When a (1 1 1)-oriented surface of cubic PdSe<sub>2</sub> (d<sub>slab</sub> = 3.6 Å) is calculated with PBE, the workfunction is 5.12 eV. In the lab, PdSe2 (puckered pentagonal layered, Pbca) shows a work function of 4.88 eV (film, 20 layers, Kelvin probe force microscopy). We ran PBEsol on monoclinic CaC<sub>2</sub>-II and found that its shortest interatomic distance is 1.261 angstrom. When VW<sub>2</sub>Ta<sub>3</sub>C<sub>6</sub> (P-6) is calculated with PBEsol (remark: doubtful: the cell and its end members may not have kept one structure), the enthalpy of mixing ΔH<sub>mix</sub> from the P-6 end members VTaC<sub>2</sub> and WTaC<sub>2</sub> is 3.363 meV/atom. When a neutral Ti self-interstitial (Ti<sub>i</sub>) in Ti<sub>8</sub>C<sub>5</sub> (R-3m) (26-atom host supercell, C-rich regime) is calculated with PBEsol, the formation energy is 6.25 eV. When GaAl<sub>2</sub>NP<sub>2</sub> (I-4m2) is calculated with LDA, the calculated direct gap E<sub>g</sub>,dir is 0.282 eV. When a (1 0 0)-oriented surface of PtCuAl<sub>4</sub> (I422) (d<sub>slab</sub> = 9.2 Å) is calculated with PBE, the workfunction is 4.17 eV. When a (11-20)-oriented surface of ilmenite-type MgSnO<sub>3</sub> (R-3) (d<sub>slab</sub> = 5.2 Å) is calculated with PBE+D3 (remark: doubtful: it includes the strain energy of another functional's geometry), the surface formation energy is 1.72 J/m^2. We ran LDA on MgSn (Pmmn) and found that its atomic volume is 23.1 Å³ per atom. When a (0 1 0)-oriented surface of Ta<sub>2</sub>W<sub>2</sub>Mo (Fmm2) (d<sub>slab</sub> = 9.1 Å) is calculated with r2SCAN, the workfunction is 4.82 eV. We ran r2SCAN on a (001)-oriented film of SiO<sub>2</sub> (thickness of about 9 Å, with substitution of the outermost O by S) and found that its calculated band gap is 3.33 eV. When a neutral Mg self-interstitial (Mg<sub>i</sub>) in h-MgO (P6<sub>3</sub>/mmc) (32-atom host supercell, Mg-rich regime) is calculated with PBE+D3(BJ) (remark: doubtful: it includes the strain energy of another functional's geometry), the formation energy is 5.70 eV. We ran PBE on TaNbN<sub>2</sub> (P-6m2) and found that its unit-cell parameter a is 2.956 angstrom and its unit-cell edge length c is 5.783 angstrom. When antifluorite Li2Se (Fm-3m) is calculated with r2SCAN, the atomic volume is 17.9 Å³ per atom. In experiments on it, the volume is 18.05 Å³/atom (diffraction). We ran LDA on La-site Y (Y<sub>La</sub>) in LaAuSb<sub>2</sub> (P4/nmm) (dopant: Y, 25%) and found that its DOS near E<sub>F</sub> (about ±0.4 eV) is 0.293 states/eV per atom. When C-site Al (Al<sub>C</sub>) in SnCSi<sub>6</sub> (R3m) (1 of 4 replaced) is calculated with MACE-MPA-0 (machine-learned potential), the substitution energy E<sub>sub</sub> is -0.75 eV. We ran r2SCAN on a (11-20)-oriented surface of Ca<sub>2</sub>P (R-3m) (d<sub>slab</sub> = 14.6 Å) and found that its DOS near E<sub>F</sub> (about ±0.2 eV) is 0.426 states/eV per atom. When Al₂GaInP₄ (R3m) is calculated with PBE (remark: doubtful: the cell and its end members may not have kept one structure), the enthalpy of mixing ΔH<sub>mix</sub> from the R3m end members InAlP<sub>2</sub> and GaAlP<sub>2</sub> is 8.696 meV/atom. We ran PBE+D3(BJ) on Sc substituting for Ti in TiSnSSe3 (Pm) (12.5% Sc) (remark: doubtful) and found that its DOS near E<sub>F</sub> (about ±0.4 eV) is 0.332 states/eV per atom. When a neutral C vacancy defect (Vac<sub>C</sub>) in NbC (I4/mmm) (32-atom supercell at +1.6% (001) epitaxial strain) is calculated with PBEsol, the mean radial displacement of the defect's first coordination shell (positive outward) is 0.129 angstrom and the maximum change in position of a host atom is 0.141 angstrom. We ran PBE on Te-site Sb (Sb<sub>Te</sub>) (site 5 of 5) in MgZn<sub>4</sub>Te<sub>5</sub> (Cm) (1 of 15 replaced) and found that its calculated widest DOS gap near the Fermi level E<sub>F</sub> is 0.995 eV and its calculated electronic gap between occupied and empty levels is 0.000 eV. We ran PET-OMat-S (machine-learned potential) on Hf<sub>2</sub>Ti<sub>2</sub>CN<sub>3</sub> (R-3m) and found that its G<sub>Hill</sub> is 156.7 GPa, its Young's modulus (Voigt–Reuss–Hill average) is 388.1 GPa, its elastic stiffness constant C<sub>11</sub> is 451.0 GPa, its elastic stiffness constant C<sub>12</sub> is 134.0 GPa, its elastic stiffness constant C<sub>13</sub> is 156.6 GPa and its elastic stiffness constant C<sub>33</sub> is 427.1 GPa. When a neutral Nb vacancy defect (Vac<sub>Nb</sub>) in NbSi<sub>2</sub> (P3<sub>2</sub>12) (27 atoms per supercell) is calculated with PBE, the mean radial displacement of the defect's first coordination shell (positive outward) is -0.062 angstrom and the maximum change in position of a host atom is 0.156 angstrom. We ran SevenNet-l3i5 (machine-learned potential) on CoPdGe2 (P21) and found that its lowest q = 0 optical phonon frequency ν<sub>opt</sub> (minus sign if imaginary) is 76.75 cm^-1. We ran r2SCAN on Sn-site Ga (Ga<sub>Sn</sub>) (site 1 of 2) in Ni<sub>2</sub>CuSn (Amm2) (1 of 8 replaced) and found that its DOS near E<sub>F</sub> (about ±0.4 eV) is 0.572 states/eV per atom.